Computed values

Compound; Space group; Case; observed; Functional; Remark; Result
C40 NbSi2; P6222; (11-21) surface; -; BEEF-vdW, on RPBE's structures; -; O adsorption energy (BEEF-vdW) -1.29 eV
O8Rb2V3(100); P4bm, #100; -; -; r2SCAN+U; -; E_ads(H) on an anion -0.39 eV
As2Sc5Se; Pnma, #62; -; -; r2SCAN+rVV10; -; B0 94 GPa
pyroxene-type BiGaO3; -; -; -; r2SCAN+rVV10, averaged at 300 K; -; mean hole effective mass mh* 1.61 m₀
Cu3Ti5; P4/mmm, #123; -; -; r2SCAN+rVV10; -; volume per atom 14.9 Å³ per atom
Ba2IIn; Cmcm, #63; -; -; r2SCAN+rVV10; -; magnetic moment per atom 0.00 μ_B/atom
GeS3Sc6(10-3); P2_1/m, #11; -; -; r2SCAN; -; vacuum work function 3.15 eV
iron tetraboride(101); Pnnm, #58; -; -; r2SCAN+rVV10; -; surface energy γ 2.12 J m-2
S4Sb2Sr; P2_1/c, #14; -; -; r2SCAN+rVV10; -; E_form -0.97 eV/atom
Ni3PdSi4; P2_1/m, #11; -; -; r2SCAN; -; E_form -0.46 eV/atom
Sr3In2P4; Pnnm; -; density = 4.28 g/cm³ (orthorhombic, X-ray density); r2SCAN; -; "D_calc 4.20 g/cm³; formation energy ΔEcp relative to the most competing phases -14 meV per atom; cohesive energy 3.66 eV/atom"
TiV2O4; Cmmm; -; -; HSE06; -; theoretical energy band gap 1.34 eV
CFN2Tb; Cmcm, #63; -; -; HSE06; 4f moments left out; magnetic moment per atom 0.00 μ_B/atom
Ca5Ir3O12; P-62m, #189; j: 0.2, double counting: following, bands: r2scan, kelvin: 600; -; r2SCAN+DMFT at 600 K with J = 0.2 eV; -; relative DMFT spectral weight of the magnetic ions at the poorer gap edge (taken as 0 for no gap or a gap set by a wide band) 0.00 %
Be17Ca12O29(100); F-43m, #216; -; -; r2SCAN; may be polar; surface energy γ 1.90 J m-2
monoclinic GaInO3; -; -; -; r2SCAN+rVV10; -; "elastic shear modulus 61 GPa; E-modulus 161 GPa"
Tb3Pt2In3; P-62m; neutral In vacancy, In-rich; -; r2SCAN; -; E_f 1.75 eV
monoclinic zirconia; P2_1/c, #14; Sb_Zr defect; -; the study of a defect (r2SCAN, against HSE06's band edges); -; energy of formation of the defect with the Fermi energy at the gap centre, in the growth limit that favours it 0.45 eV
Si2Se; Pmmn; -; -; r2SCAN; -; theoretical energy band gap 0.00 eV
C12F10N2; C2/c, #15; -; volume = 12.19 Å³/atom (298 K, diffraction); r2SCAN+rVV10; -; volume per atom 11.1 Å³ per atom
Y3BiO6; R-3; -; -; r2SCANh; -; "theoretical minimum direct band gap 3.79 eV; theoretical band-gap energy (incl. SOC) 3.36 eV; D_calc 6.14 g/cm³; formation energy ΔEcp relative to the most competing phases 99 meV per atom"
NdNiSi2; Cmcm, #63; -; -; r2SCAN; -; "elastic shear modulus 74 GPa; E-modulus 185 GPa"
Nd2O4; C2/m, #12; -; -; HSE06; without LO-TO splitting; ω_max(Γ) 945 cm⁻¹
CuRh2Zn3; Cmmm, #65; -; -; r2SCAN; -; E_form -0.40 eV/atom